First-principles data

Task: estimate the PBEsol result for Sr2TiIrO6 (C2/m).
Answer: average volume per atom 11.9 Å³/atom

Task: estimate the rVV10 result for orthorhombic CS2 (#64) (under an applied pressure of 0.5 GPa).
Answer: average volume per atom 23.6 Å³/atom

Q: What does PET-OMat-S (machine-learned potential) give for orthorhombic NbSn2 (#70) (-0.8% equibiaxial strain in (001))?
A: The average volume per atom is 22.6 Å³/atom.
When unstrained NbSn2 (Fddd) is measured, the volume is 22.19 Å³/atom (diffraction).

Q: What does HSE06 give for VCrC (P-31m)?
A: The average volume per atom is 10.0 Å³/atom.

Task: estimate the PET-OMat-S (machine-learned potential) result for tetragonal MnFe5Al6 (#123).
Answer: average volume per atom 12.0 Å³/atom

Task: estimate the r2SCAN result for rhombohedral CdMn3Se2Te2 (#160) (under an applied pressure of 2 GPa) (remark: not the ground state).
Answer: average volume per atom 28.6 Å³/atom

Task: estimate the PBEsol result for monoclinic Ca3RhCu (#11).
Answer: average volume per atom 23.7 Å³/atom

Q: What does r2SCAN give for orthorhombic ZrNbCN (#51) (+1% equibiaxial strain in (001))?
A: The average volume per atom is 11.8 Å³/atom.

Task: estimate the MACE-MPA-0 (machine-learned potential) result for Y2SO6 (I-42m).
Answer: average volume per atom 13.0 Å³/atom

Task: estimate the PBEsol result for SrCuO2 (Cmcm) (remark: doubtful).
Answer: average volume per atom 13.1 Å³/atom

Task: estimate the PBEsol result for monoclinic BiSbSTe2 (#8).
Answer: average volume per atom 29.5 Å³/atom

Q: What does PBEsol give for tetragonal SrCaCoMoO6 (#84)?
A: The average volume per atom is 11.6 Å³/atom.

Task: estimate the PET-MAD-S 1.6 (machine-learned potential) result for monoclinic ZrTa6C7 (#12) (+3% equibiaxial strain in (001)).
Answer: average volume per atom 11.8 Å³/atom

Task: estimate the r2SCAN result for tetragonal Sc4ZnCdGa2 (#123).
Answer: average volume per atom 19.4 Å³/atom

Q: What does MACE-MPA-0 (machine-learned potential) give for trigonal Ca3Zn2Ga (#164) (-0.5% equibiaxial strain in (10-10))?
A: The average volume per atom is 24.7 Å³/atom.

Q: What does PBEsol give for monoclinic ScO2 (#12) (+2.4% equibiaxial strain in (001))?
A: The average volume per atom is 10.6 Å³/atom.

Q: What does r2SCAN+D3(BJ) give for monoclinic Al3B3N5Sb (#8)?
A: The average volume per atom is 14.6 Å³/atom.

Task: estimate the r2SCAN result for MgCd5SeTe5 (P3m1).
Answer: average volume per atom 33.8 Å³/atom

Task: estimate the PBEsol result for trigonal Fe8MnNi (#156).
Answer: average volume per atom 9.9 Å³/atom

Task: estimate the PBEsol result for OsSn2 (Fmmm).
Answer: average volume per atom 19.5 Å³/atom

Q: What does PBEsol give for cubic TiCo7 (#225) (-0.75% equibiaxial strain in (001))?
A: The average volume per atom is 10.7 Å³/atom.

Task: estimate the HSE06 result for Mg5ZnS4Te2 (P3m1).
Answer: average volume per atom 25.4 Å³/atom

Q: What does r2SCAN give for orthorhombic Cu2CdGeS4 (#39)?
A: The average volume per atom is 19.9 Å³/atom.
When Cu2CdGeS4 (Pmn21) is measured, the volume is 19.85 Å³/atom (diffraction).

Q: What does HSE06+D3 give for triclinic C8H12N4 (#2) (-2.4% axial strain in the [001] direction)?
A: The average volume per atom is 9.3 Å³/atom.
In experiments on unstrained C8H12N4 (P-1), the volume is 9.86 Å³/atom (183 K, diffraction).